First-principles data

r2SCAN+rVV10 predicts that a (001)-oriented surface of AgAs2LaZn in P2/m has a γ_surf of 0.70 J/m2. AMSET without the carriers' screening of phonons (r2SCAN's bands fitted to HSE06's, with spin-orbit coupling) predicts that As2OSe2 in P-1 has a Seebeck coefficient calculated with AMSET at 600 K and an electron concentration of 10¹⁹ cm⁻³ of -397 μV/K and a Fröhlich scattering rate for electrons in the pristine material at 600 K of 200.7 per ps. r2SCAN+rVV10 gives CdCuISe in Pna2_1 a shear modulus G of 14 GPa and a Young's modulus of 37 GPa. r²SCAN predicts that NZn3Zr3 in Fd-3m has an average interband ε_2 from 800 to 2500 nm of 40.4, a spectrally averaged (700–1350 nm) volume-normalised absorption of a small nanosphere in water of 5.8 μm² per μm³ and a spectrally averaged (400–700 nm) volume-normalised absorption of a small nanosphere in water of 16.1 μm² per μm³. the Bethe-Salpeter equation for an X-ray absorption spectrum (on r2SCAN's bands) gives Ba2O3Zn in C2/c (element: O, site: O4) (remark: at one of O's 4 sites) a BSE absorption cross-section at the first O K-edge peak of 1.96 Mb. r²SCAN predicts that the (110) surface of Nd2Co3Al9 in Cmcm (no spin) has an E_vac − E_F of 4.23 eV. r²SCAN predicts that BaN3W in C2/m has a volumetric mass density of 7.14 g cm⁻³, an energy relative to competing phases of 46 meV per atom and an atomisation energy per atom of 5.66 eV/atom. r2SCAN, from the optical spectrum gives LaAu3Si2 in C2/m a ħω_p (Drude) of 3.62 eV. r2SCAN+rVV10 predicts that Bi7Cs3Se12 in Cm has an average volume per atom of 33.0 Å3/atom. When Bi7Cs3Se12 (Cm) is measured, the volume is 33.29 Å³/atom (293 K, diffraction). r²SCAN gives a (10-13)-oriented surface of OScTi in P-3m1 a γ_surf of 1.51 J/m2. r2SCAN+rVV10 gives the (111) surface of Fe2C in Pnnm an E_vac − E_F of 5.00 eV. r²SCAN gives the (111) surface of Mn3Os13 in Amm2 a γ_surf of 2.63 J/m2. r²SCAN gives cobalt(II) aluminate in Fd-3m a heat of formation of -2.72 eV/atom. Experiment gives CoAl2O4 (Fd-3m) a formation enthalpy of -1946.8 kJ/mol (cubic, 298 K). HSE06, on the structure from r2SCAN, of the electrons alone, at long wavelengths predicts that strontium metagermanate in Pm-3m has a refractive index n (HSE06) of 2.001 and a birefringence Δn calculated with HSE06 of 0.000. r²SCAN predicts that Ga12Ru in Im-3m has a bulk modulus of 89 GPa. r2SCAN+rVV10 gives a (100)-oriented surface of Mg2Se4Sn in Pnma an ionisation energy of 6.48 eV.